DFT results

Q: What does PBE0@PBE give for CaMgPt₃O₈ (R3m)?
A: The computed direct band gap is 3.884 eV.

Task: estimate the HSE06@PBE result for ordered W₀.₅Mo₀.₅STe (Cm) (+1.5% biaxial strain in (100), no Poisson relaxation).
Answer: computed direct band gap 1.389 eV

Task: estimate the PBEsol result for Sc₂GeSiO₇ (Cm).
Answer: computed direct band gap 4.610 eV

Task: estimate the GW (G0W0@PBE) result for YScInN3 (Imm2).
Answer: computed direct band gap 2.408 eV

Task: estimate the PBEsol result for ordered Ba₀.₅Sr₀.₅ZrO₃ (P4/mmm).
Answer: computed direct band gap 3.474 eV

Q: What does PBEsol give for sinoite (Si₂N₂O)?
A: The computed direct band gap is 4.829 eV.

Task: estimate the mBJ result for Ga₅AlAs₆ (Cm) (biaxial ε∥ = -1%, (001) plane).
Answer: computed direct band gap 1.546 eV

Q: What does HSE06 give for SiO₂ (C2/c) (biaxial ε∥ = -2.25%, (001) plane)?
A: The computed direct band gap is 7.446 eV.
In the lab, unstrained SiO2 (P42/mnm) shows an optical gap of 8.75 eV (single crystal, 290 K, optical absorption threshold).

Q: What does HSE06@PBE give for wurtz-stannite Li₂CdSnS₄ (biaxial ε∥ = +3%, (010) plane)?
A: The computed direct band gap is 2.712 eV.
Experiment gives unstrained Li2CdSnS4 (Pmn21) a band gap of 3.26 eV (powder, diffuse reflectance).

Task: estimate the AM05 result for Cu₃In₂AlO₆ (C2/m) (under 6 GPa pressure).
Answer: computed direct band gap 1.335 eV

Q: What does PBEsol give for Sb₂O₃ (Fdd2)?
A: The computed direct band gap is 2.850 eV.
In experiments on Sb2O3 (Pccn), the band gap is 3.32 eV (powder, UV-Vis diffuse reflectance).

Q: What does AM05 give for GaInO3 (R32) (-0.75% uniaxial strain along [0001])?
A: The computed direct band gap is 1.855 eV.
In the lab, unstrained GaInO3 (β-Ga2O3 type, C2/m) shows a band gap of 3.3 eV (approximate).